DFT results

1. As2Cd3I2Mn [P3m1, trigonal], [1-100] axis strained uniaxially by -1%: DFT-PBEsol net magnetic moment 0.62 μB/atom
2. CGeSi2 [P-4m2, tetragonal]: DFT-r2SCAN density of states within about 0.2 eV of the Fermi level 0.118 states/eV per atom
3. ClGaTe, free-standing 2D crystal: DFT-PBEsol electron affinity 4.24 eV
4. SiBr4 [P21/c], +1.5% uniaxial strain along [001], other dimensions held: DFT-HSE06 calculated band gap 5.31 eV
5. NaO6Si2Y [P4/mmm, tetragonal], pressure: 4 GPa: DFT-PBEsol volume 8.9 Å³/atom
6. Pb2MoO5 [C2/m], -2% uniaxial strain along [010]: DFT-PBE hole mass (harmonic mean over directions) 2.192 m_e, energy relative to the unstrained cell 1.293 meV/atom, uniaxial stress, positive in tension -1.039 GPa
7. CuI [P3m1, trigonal], (0001) in-plane biaxial strain of -1%: MACE-MPA-0+D3(BJ) (machine-learned potential) volume 24.9 Å³/atom; vs lab value: unstrained CuI (F-43m): volume 29.08 Å³/atom (diffraction)
8. MgCdZn2O4 [P3m1]: DFT-PBE volume 13.4 Å³/atom